{"formula": "AlB₂N₃", "sg": "Cm", "xc": "PET-MAD-S 1.6 (machine-learned potential)", "volume [Å³/atom]": 8.6}
{"formula": "thortveitite-type Mn₂P₂O₇", "xc": "DFT (PBEsol)", "remark": "not the ground state", "volume [Å³/atom]": 11.4, "measured": "volume 11.45 Å³/atom (diffraction)"}
{"formula": "wurtzite CuCl", "sg": "P63mc", "xc": "MACE-MPA-0 (machine-learned potential)", "volume [Å³/atom]": 20.1, "measured": "volume 21.25 Å³/atom (diffraction)"}
{"formula": "HfZr₂CN₂", "sg": "Imm2", "xc": "DFT (PBE)", "volume [Å³/atom]": 12.3}
{"formula": "ordered InP₀.₆As₀.₄", "sg": "Imm2", "xc": "DFT (PBE)", "volume [Å³/atom]": 27.5}
{"formula": "tetragonal SrTiO3", "sg": "I4/mcm", "xc": "DFT (PBE)", "volume [Å³/atom]": 12.3, "measured": "volume 11.84 Å³/atom (diffraction)"}
{"formula": "ordered Na₂AuSb₀.₅As₀.₅", "sg": "Amm2", "xc": "optB88-vdW", "volume [Å³/atom]": 24.3}
{"formula": "ordered Si₀.₃₇₅Ge₀.₆₂₅", "sg": "P4̄3m", "xc": "GFN1-xTB (tight binding)", "volume [Å³/atom]": 23.4}
{"formula": "Cd₂SnO₄", "sg": "Pbam", "xc": "MACE-MPA-0 (machine-learned potential)", "volume [Å³/atom]": 13.2, "measured": "volume 12.51 Å³/atom (diffraction)"}
{"formula": "ZrHfTiGeO₈", "sg": "Pm", "xc": "DFT (PBEsol)", "volume [Å³/atom]": 18.3}
{"formula": "ScTaO₄", "sg": "I4̄m2", "xc": "DFT (PBEsol)", "volume [Å³/atom]": 13.1}
{"formula": "Ni₃PtGe₂Si₂", "sg": "Pm", "xc": "PET-OMat-S (machine-learned potential)", "volume [Å³/atom]": 13.7}